Calculated properties

With hybrid DFT (HSE06), we obtain for Cs2MoNaF6 in Fm-3m a largest local magnetic moment (spin contribution) of 1.768 μ_B.
Calculations on Al3B4N7 in No. 8 (at 4 GPa) with r2SCAN+rVV10 yield a hole effective mass (harmonic mean over directions) of 1.152 mₑ.
Measurements on CoF2 (P42/mnm) find an ordered moment of 2.57 μB (rutile, powder, for Co, neutron diffraction). Calculations on rutile-type CoF2 with DFT-PBE yield a largest local magnetic moment (spin contribution) of 2.647 μ_B.
Calculations on In in No. 191 with DFT-PBEsol yield an electronic density of states near the Fermi level (within about 0.2 eV) of 0.488 states/eV per atom and a mean magnitude of the group velocity on the Fermi surface of 12.34 10⁵ m/s.
Calculations on Sc6GaC2Bi in P4/mmm (+2% uniaxial strain along [001]) with DFT-PBEsol yield a length of lattice vector a of 4.463 Å, a c of 9.105 Å, a ρ of 5.242 g/cm^3, an average nearest-neighbor distance ⟨dNN⟩ of 2.422 Å, a smallest first-neighbour distance of scandium of 2.235 Å and a longest center-to-vertex distance in the Sc coordination polyhedron of 2.280 Å.
With DFT-PBEsol, we obtain for Au4Ge3Si3 in No. 187 a formation enthalpy of 0.16 eV/atom.
With GLLB-SC, we obtain for Sn2Pt2S7Se in No. 156 a hole effective mass (harmonic mean over directions) of 1.096 mₑ.
With DFT-PBE, we obtain for D022 TaAl3 in I4/mmm an electronic density of states near the Fermi level (within about 0.2 eV) of 0.165 states/eV per atom and a mean magnitude of the group velocity on the Fermi surface of 3.442 10⁵ m/s.
Calculations on Mo2Ti3N5 in No. 139 with MACE-MPA-0 (machine-learned potential) yield a formation enthalpy of -1.17 eV/atom.
Calculations on a two-dimensional crystal of MoReS4 with DFT (LDA) (remark: doubtful: it includes the strain energy of another functional's geometry) yield a formation enthalpy of -0.74 eV/atom.
Calculations on Pt6GeSi2 in P-62m (+2% biaxial strain in the (0001) plane, other dimensions held) with AM05 yield an electronic density of states near the Fermi level (within about 0.2 eV) of 0.223 states/eV per atom.
With DFT-PBE, we obtain for PbGe2 in P-6m2 (on the lattice of SnGe2) an electronic density of states near the Fermi level (within about 0.4 eV) of 0.201 states/eV per atom.
With MACE-MPA-0+D3(BJ) (machine-learned potential), we obtain for CdZnSSe in No. 156 a lowest Γ-point phonon frequency excluding acoustic modes (imaginary reported as negative) of 40.64 cm-1.
With DFT (LDA), we obtain for HfPtSe4 in No. 10 a calculated bandgap of 0.00 eV.
Calculations on Pb3HfTi2O9 in No. 164 with MACE-MPA-0 (machine-learned potential) yield a lowest Γ-point phonon frequency excluding acoustic modes (imaginary reported as negative) of -118.8 cm-1.
With DFT-PBEsol, we obtain for CoCu3Al5 in No. 10 (at 2 GPa) a calculated bandgap of 0.00 eV.